Task: estimate the MACE-MPA-0 (machine-learned potential) result for B1 CsBr.
Answer: volume 49.4 Å³ per atom

In experiments on undoped As2Te3 (monoclinic, C2/m), the band gap is 1.0 eV (0 K).
Q: What does r2SCAN+rVV10 give for a Mg substitutional on As (next to 6 Te) in As2Te3 in C2/m (1-in-12 replacement) (remark: doubtful)?
A: The calculated widest gap near the Fermi level is 0.731 eV.

Task: estimate the PET-MAD-S 1.6+D3(BJ) (machine-learned potential) result for a 2D form of InTe in P63/mmc (number of layers: 1).
Answer: cleavage energy 0.30 J/m²

Q: What does LAK give for a 2D form of Sn2SSe3 in P21/m (number of layers: 1) (remark: doubtful: it includes the strain energy of another functional's geometry)?
A: The formation energy is -0.34 eV per atom.

In experiments on PdSn4 (Ccce), the volume is 23.55 Å³/atom (diffraction).
Task: estimate the PET-OMAD-S (machine-learned potential) result for PdSn4 in Ccce.
Answer: volume 23.5 Å³ per atom

Q: What does r2SCAN+SOC give for PbGeSi6C6Sn2 in Pm?
A: The density of states within about 0.4 eV of the Fermi level is 0.151 states/eV per atom.

Q: What does DFT-r2SCAN give for a Ni substitutional on Ag in AgCd2CCl in Pm (1-in-6 replacement)?
A: The net spin moment of the cell is 1 μB and the largest spin moment on one atom is 0.796 μB.

Q: What does PET-OMat-S (machine-learned potential) give for a neutral C monovacancy (next to 2 Hf and 4 Ta) in HfTa3C4 in Pm-3m (32-atom supercell, referenced to the pure elements)?
A: The formation energy is 0.62 eV.

Q: What does DFT-r2SCAN give for a neutral Cr monovacancy in CrCS in Pmn21 (24-atom simulation cell)?
A: The density of states within about 0.4 eV of the Fermi level is 0.429 states/eV per atom, the spin polarisation near the Fermi level is 40.56 %, the net spin moment of the cell is 11.13 μB and the largest spin moment on one atom is 2.026 μB.

Q: What does rev-vdW-DF2 give for 2H-WTe2?
A: The mean electron effective mass is 0.42 electron masses.

Q: What does DFT-PBEsol give for a (100) slab of HfZrCu in I4mm (t_film = 6.3 Å)?
A: The work function is 3.89 eV.

Task: estimate the optB88-vdW result for neutral antisite Se on the Ge sublattice (site 2 of 4) in Ge4SSe2Te in R3m (32-atom supercell, referenced to the pure elements) (remark: doubtful: it includes the strain energy of another functional's geometry).
Answer: formation energy 1.40 eV

Q: What does PBE+D3(BJ) give for a neutral Ga monovacancy (next to 1 C and 3 O) in Ga2CO in P3m1 (36-atom simulation cell)?
A: The density of states within about 0.4 eV of the Fermi level is 0.155 states/eV per atom.

Task: estimate the DFT-PBEsol result for a (001) slab of CoNi4 in C2/m (t_film = 5.2 Å).
Answer: work function 4.69 eV

Task: estimate the WC result for a (11-20) slab of Mg2Zn3S5 in R3m (t_film = 5.8 Å).
Answer: ionization potential 6.11 eV

Task: estimate the DFT-r2SCAN result for a (100) film of TiIrSi2 (about 8 Å thick (on the ordered crystal's own axes)).
Answer: density of states within about 0.2 eV of the Fermi level 0.514 states/eV per atom

Q: What does WC give for a 2D form of Zr2Sn2S4TeSe3 (remark: doubtful: it includes the strain energy of another functional's geometry)?
A: The energy of mixing from ZrSnS2Se2 and ZrSnS2Te2 as such sheets is 1.672 meV/atom.

Q: What does DFT-PBEsol give for a neutral Si interstitial in TaSiC2 in P63mc (32-atom supercell, referenced to the pure elements)?
A: The formation energy is 1.58 eV.

Q: What does DFT-PBEsol give for NdAu2Si2 in I4/mmm (remark: not the ground state)?
A: The density of states within about 0.2 eV of the Fermi level is 1.198 states/eV per atom, the spin polarisation near the Fermi level is 76.35 % and the largest spin moment on one atom is 3.065 μB.

Task: estimate the DFT-PBEsol result for the (010) surface of MnFeB2 in Pmc21 (4.0 Å film).
Answer: mean distance to the nearest neighbour 1.869 Å, distance between the film's outermost nuclei 2.875 Å and shortest distance between two atoms 1.681 Å

Q: What does DFT-PBEsol give for a (001) slab of Ni3Al4 in C2/m (t_film = 4.5 Å)?
A: The surface energy is 1.64 J/m².

Q: What does DFT-PBE give for Mg2InAl3O8 in Cm?
A: The hole mass (harmonic mean over directions) is 3.665 m_e.

Task: estimate the DFT-PBEsol result for Rb2Zn3GeAs4 in C222.
Answer: lattice constant a 5.763 Å, lattice constant b 14.57 Å and lattice constant c 5.756 Å

Task: estimate the optB88-vdW result for a neutral Se monovacancy (next to 2 Mo and 1 Ta) in TaWMo2Se8 in Pmm2 (24-atom supercell, referenced to the pure elements) (remark: doubtful: it includes the strain energy of another functional's geometry).
Answer: formation energy 2.37 eV

Task: estimate the SCAN result for a 2D form of NbSnPtS6.
Answer: density of states within about 0.4 eV of the Fermi level 0.307 states/eV per atom

Q: What does r2SCAN+rVV10 give for neutral antisite S on the Se sublattice (site 2 of 7) in Sn4SSe7 in Pm (24-atom supercell, referenced to the pure elements) (remark: doubtful: it includes the strain energy of another functional's geometry)?
A: The formation energy is -0.18 eV.

Task: estimate the DFT-PBE result for Zr2SiGe in Pmmm.
Answer: density of states within about 0.4 eV of the Fermi level 0.492 states/eV per atom

Q: What does DFT-PBE give for BaSr3Sc2Nb2O12 in P4mm?
A: The formation energy is -3.07 eV per atom.

Q: What does DFT-PBEsol give for a neutral Au monovacancy (16-fold site) in CaAu5 in F-43m (24-atom simulation cell)?
A: The density of states within about 0.4 eV of the Fermi level is 0.295 states/eV per atom.

Task: estimate the DFT-PBE result for Sn5Si3 in P-43m.
Answer: calculated band gap 0.00 eV

Task: estimate the Tersoff (force field) result for a (110) slab of zinc-blende GaN in F-43m (t_film = 11.3 Å).
Answer: surface energy 2.04 J/m²

Task: estimate the PBE+D4 result for CeCuBi in F-43m (remark: doubtful).
Answer: density of states within about 0.2 eV of the Fermi level 2.502 states/eV per atom and spin polarisation near the Fermi level 67.08 %